Simulation summary

Calculations on MgCdZn2S4 in Amm2 with r2SCAN yield a mean electron effective mass of 0.20 m_e.
Calculations on cubic STO ((111) biaxial strain, ε = -1.5%) with PBEsol yield a mean electron effective mass of 0.52 m_e. In experiments on SrTiO3 (Pm-3m), the electron mass is 1.5 mₑ (a cyclotron mass, at a low temperature, by quantum oscillations, on electron-doped single crystals).
With GFN1-xTB (tight binding), we obtain for GeSi2N4 in No. 6 (remark: doubtful) a mean electron effective mass of 1.32 m_e.
With GLLB-SC, we obtain for cesium silver bismuth chloride double perovskite ((111) biaxial strain, ε = -1.2%) (remark: doubtful) a mean electron effective mass of 0.38 m_e.
Calculations on rock-salt KCl in Fm-3m with optB88-vdW yield a mean electron effective mass of 0.45 m_e. As measured, KCl (Fm-3m) has an electron mass of 0.922 m_e (polaron mass, cyclotron resonance).
With PBEsol, we obtain for ordered Cs0.5Rb1.5Se3 in No. 8 (-4.5% biaxial strain in (001), no Poisson relaxation) a mean electron effective mass of 0.49 m_e.
With PBE, we obtain for ordered Ga0.4Al0.6As in No. 119 ((001) biaxial strain, ε = +1.6%) a mean electron effective mass of 0.06 m_e.
With WC, we obtain for wurtzite AlP in P63mc a mean electron effective mass of 0.32 m_e.
With LDA, we obtain for GeSi4C5 in I-4m2 (remark: doubtful) a mean electron effective mass of 0.30 m_e.
With r2SCAN, we obtain for HfAl2SrO6 in No. 123 a mean electron effective mass of 0.60 m_e.
Calculations on KCNSe in Pbcm with LAK yield a mean electron effective mass of 0.84 m_e.
Calculations on Pb2ZrTiO6 in P4mm (+1.2% biaxial strain in the (001) plane) with LDA yield a mean electron effective mass of 0.84 m_e.
Calculations on Cd3ZnSe4 in Pm with PBEsol+D3(BJ) yield a mean electron effective mass of 0.06 m_e.
Calculations on HfTiO4 in P-3m1 (on the lattice of HfSiO4) with r2SCAN yield a mean electron effective mass of 0.91 m_e.
Calculations on BaCaHf2O6 in Pm with LDA yield a mean electron effective mass of 0.54 m_e.
Calculations on LuSBr in No. 59 with rev-vdW-DF2 yield a mean electron effective mass of 0.60 m_e.
With r2SCAN, we obtain for SnCd3Sc2O8 in No. 8 (under uniaxial strain of +3% in the [001] direction, other dimensions fixed) a mean electron effective mass of 0.32 m_e.
Calculations on PTaF8 in Cmmm (at 1.5 GPa) with PBE+D3(BJ) (remark: doubtful) yield a mean electron effective mass of 1.93 m_e.
Calculations on cadmium metastannate in No. 12 ((001) biaxial strain, ε = -3%) with PBEsol yield a mean electron effective mass of 0.17 m_e.
With RPBE, we obtain for Mg2GeSiO6 in No. 9 a mean electron effective mass of 0.46 m_e.
Calculations on Al3InZn2O8 in No. 166 with LDA yield a mean electron effective mass of 0.32 m_e.
With PW91, we obtain for Ge2ZrSnO6 in I4mm a mean electron effective mass of 0.58 m_e.
Calculations on LaScO3 in P3m1 with PBE yield a mean electron effective mass of 1.04 m_e.
With GLLB-SC, we obtain for ordered PbS0.5Te0.5 in No. 25 ((100) biaxial strain, ε = -3%) a mean electron effective mass of 0.22 m_e.